Within vdW-DF-cx, CoRu (Cmmm) (at 6 GPa) is found to have a magnetic moment of 1.0 μ_B/atom.

Within SevenNet-l3i5 (machine-learned potential), BiTiO3 (R3m) is found to have a polycrystalline shear modulus in the Voigt-Reuss-Hill approximation of 38.63 GPa, a Hill-averaged Young's modulus of 100.8 GPa, an elastic stiffness constant C11 of 154.5 GPa, an elastic stiffness constant C12 of 80.10 GPa, an elastic stiffness constant C13 of 55.30 GPa and an elastic stiffness constant C33 of 106.1 GPa.

Within PET-OMat-S (machine-learned potential), CdHg2Te3 (Imm2) (-1% equibiaxial strain in (010)) is found to have a strain energy Es of 1.297 meV atom⁻¹ and a ⟨σ∥⟩ (tension positive) of -0.585 GPa.

Within EAM (force field), Ti7Ag3Al4 (P4mm) is found to have a lowest ω_opt(Γ) (< 0 if imaginary) of 25.48 cm^-1.

B2 WMo was studied in DFT-r2SCAN (remark: doubtful), where its mean magnitude of the group velocity on the Fermi surface equals 5.879 10⁵ m/s.

Within DFT-PBEsol, PtAuCuAl (Pmmm) (at 9 GPa) is found to have a density of states N(E) averaged over approximately EF ± 0.2 eV of 0.346 states/eV per atom.

Li2O (Fm-3m) (-0.8% biaxial strain in the (111) plane) was studied in GW (G₀W₀@PBE), where its calculated Eg equals 7.3 eV. Experiment gives unstrained Li2O (Fm-3m) an optical gap of 6.6 eV (optical absorption).

Within DFT-PBE, Mg2ZnO3 (P-3m1) (+1% uniaxial strain parallel to [0001]) is found to have a unit cell dimension a of 3.022 Å, a lattice constant c of 7.468 Å, a D_calc of 4.553 g/cm3, a mean NN distance of 2.132 Å, a distance from zinc to the closest atom in its first coordination shell of 2.173 Å and a longest Zn bond length in the first coordination shell of 2.173 Å.

Ca2SbPO6 (Fm-3m) was studied in MACE-MPA-0 (machine-learned potential), where its mean atomic volume equals 12 Å³/atom.

FeF2 (P42/mnm) was studied in DFT-PBEsol, where its density of states N(E) averaged over approximately EF ± 0.2 eV equals 0.482 states/eV per atom, its spin polarization around the Fermi energy equals -100 % and its largest atomic spin magnetic moment equals 3.585 μ_B. Experiment gives it an ordered moment of 3.93 μB (rutile, single crystal, for Fe, high-energy nonresonant magnetic x-ray diffraction).

Na2TaNbO6 (Fm-3m) (+1% uniaxial strain along [110]) was studied in BLYP, where its calculated Eg equals 1.9 eV.

HfZrTaN3 (P21/m) was studied in PET-OMat-S (machine-learned potential), where its polycrystalline shear modulus in the Voigt-Reuss-Hill approximation equals 111.5 GPa, its Hill-averaged Young's modulus equals 293.6 GPa, its Poisson's ratio (Voigt–Reuss–Hill average) equals 0.317, its longitudinal sound velocity vl (polycrystalline) equals 5.920 km s⁻¹, its transverse wave speed cT in a polycrystalline solid equals 3.066 km s⁻¹ and its Debye temperature from elastic constants equals 452.7 K.

ScTaGa2 (Pmn21) was studied in PET-OMat-S (machine-learned potential), where its formation energy from the elements equals -0.4 eV per atom.

Within DFT-HSE06, MnBi2Se4 (C2/m) (-1.5% equibiaxial strain in (001)) is found to have a largest atomic spin magnetic moment of 4.435 μ_B. Measurements on unstrained MnBi2Se4 (C2/m) find an ordered moment of 3.45 μB (single crystal, for Mn, 4.2 K, single-crystal neutron diffraction).

Within DFT-r2SCAN, Ba2YInSe5 (Cmc21) (+1.5% equibiaxial strain in (001)) is found to have a mean atomic volume of 31 Å³/atom. Experimentally, unstrained Ba2YInSe5 (Cmc21) has a volume of 29.37 Å³/atom (153 K, diffraction).

BaSnHf2O6 (P4/mmm) (at 10 GPa) was studied in WC, where its calculated minimum direct band gap equals 3.183 eV.